DFT results

| Formula | Symmetry | System | Functional | Remark | Result | experiment |
|---|---|---|---|---|---|---|
| AlGaN₂ | Pmn2₁ | +3% biaxial strain in the (100) plane | MACE-MPA-0 (machine-learned potential) | - | energy relative to the unstrained cell 22.68 meV/atom; mean in-plane stress, positive in tension 10.72 GPa | - |
| Sc2AlBiO6 | R3 | - | LDA | - | calculated smallest direct gap 2.703 eV | - |
| WMo3SSe7 | - | sheet | WC | - | calculated smallest direct gap 1.454 eV | - |
| NbTiN2 | P4/mmm | - | GGA-PBEsol | - | energy of formation -1.6 eV/atom | - |
| TiAl (titanium monoaluminide) | P6̄m2 | - | GGA-PBEsol | - | density of states within about 0.2 eV of the Fermi level 1.214 states/eV per atom; mean Fermi velocity 3.001 10⁵ m/s | - |
| Ni₃CoSi₄ | R3 | - | WC | - | density of states within about 0.2 eV of the Fermi level 0.308 states/eV per atom | - |
| Ti₃SrBa₂O₉ | Cmmm | -1.2% uniaxial strain along [100] | r²SCAN | - | lattice constant a 5.551 Å; lattice constant b 16.87 Å; lattice constant c 3.982 Å; density 5.787 g/cm³; mean distance to the nearest neighbour 2.135 Å; shortest distance from Ti to its first shell of neighbours 1.963 Å | - |
| NiVSi | F4̄3m | +2.25% shear strain between [001] and [110] | SevenNet-l3i5 (machine-learned potential) | - | energy relative to the unstrained cell 1.287 meV/atom; shear stress 1.343 GPa | - |
| Lu₂YScO₆ | R32 | - | GGA-PBEsol | - | density 7.287 g/cm³; mean distance to the nearest neighbour 2.076 Å; lattice constant a 5.682 Å; lattice constant c 14.18 Å; mean distance from the Sc site to its 3 nearest neighbours 1.992 Å | - |
| Ag₄SbAs | P4mm | +1.5% uniaxial strain along [100] | GGA-PBE | - | volume 20 Å³/atom | - |
| RbCsI₂ | P3̄m1 | - | GW (G0W0 from PBE) | - | calculated band gap 6.1 eV | - |
| AgNaCl₂ | P3̄m1 | - | GGA-PBEsol | - | volume 21 Å³/atom | - |
| Zn₃CdO₄ | I4̄2m | on the lattice of MgZn3O4 | TPSS | - | hole mass (harmonic mean over directions) 0.209 m_e | - |
| Ti₂ZrHfO₈ | Pm | - | GGA-PBEsol | - | calculated band gap 3.3 eV | - |
| TaScSbP | P6̄m2 | P-6m2 order with 5% unlike pairs | GGA-PBEsol | - | density of states within about 0.4 eV of the Fermi level 0.449 states/eV per atom; energy relative to the P-6m2 order with 30% unlike pairs 13.53 meV/atom | - |
| L12 Pt3Ag | Pm-3m | +1.5% biaxial strain in the (110) plane | EAM (force field) | without LO-TO splitting | top optical phonon 191 cm-1 | - |
| AlNaSi₂O₆ | C2/c | on the lattice of NaScSi2O6 | GGA-PBEsol | - | calculated band gap 4.4 eV | - |
| Ni₈GeSi₇ | Cm | - | r²SCAN | - | lattice constant a 11.20 Å; lattice constant b 6.665 Å; lattice constant c 5.174 Å; density 6.352 g/cm³; mean distance to the nearest neighbour 2.272 Å; β of the conventional cell 90.06 ° | - |
| NaLaTi₂O₆ (sodium lanthanum titanate) | P4/mmm | - | vdW-DF-C09 | - | volume 12 Å³/atom | - |
| Al₂Ni₅Pt | R3̄m | - | MACE-MPA-0 (machine-learned potential) | - | volume 12 Å³/atom | - |
| C15 PbAu₂ | - | +0.8% biaxial strain in the (001) plane | GGA-PBEsol | doubtful: the k-mesh, or the interpolation on it, may be too coarse; without LO-TO splitting | top optical phonon 184 cm-1 | - |
| TaHf₃Se₇Te | P3m1 | +1.5% uniaxial strain along [0001] | rVV10 | - | volume 26 Å³/atom | - |
| SiSn | P3̄m1 | - | RPBE | - | mean Fermi velocity 4.061 10⁵ m/s | - |
| C15 Pt₂Na | - | at 2.5 GPa | rSCAN | - | volume 17 Å³/atom | Pt2Na (Fd-3m) at ambient pressure: volume = 17.45 Å³/atom (diffraction) |